DFT results

According to DFT (r2SCAN), ordered In₀.₅Al₀.₅P₀.₅Sb₀.₅ (#8) has a cell volume per atom of 27 Å3/atom.
According to PBEsol+DMFT, ordered Ta₀.₅Nb₀.₅B₂ (#51) (2/2 SL) has a computed electronic band gap of 0.0 eV.
At the DFT (r2SCAN) level, magnesium lead tin selenide (Mg₂PbSnSe₄) (#10) (remark: without LO-TO splitting) shows a highest optical phonon frequency at Γ of 226 1/cm.
At the DFT-LDA level, tungsten vanadium telluride (WVTe₄) (#160) shows a highest spin magnetic moment among all atomic sites of 1.024 μ_B.
According to DFT-LDA, Bi1 O4 Rb2 Sb1 (#5) has a cell volume per atom of 20 Å3/atom.
At the hybrid DFT (HSE06) level, powellite (CaMoO₄) ((110)-plane biaxial strain: +1%, cell clamped out of plane) (remark: without LO-TO splitting) shows a highest optical phonon frequency at Γ of 923 1/cm. In the lab, unstrained CaMoO4 (I41/a) shows a highest zone-centre phonon of 879 cm⁻¹ (spontaneous Raman).
According to MGGAC, HfNbC2 (R-3m) (+2% biaxial strain in the (11-20) plane) has a ⟨v_F⟩ of 6.577 10⁵ m/s.
According to PET-OMat-S (machine-learned potential), the Ba-Y compound Ba₃Y (#65) (remark: without LO-TO splitting) has a highest optical phonon frequency at Γ of 101 1/cm.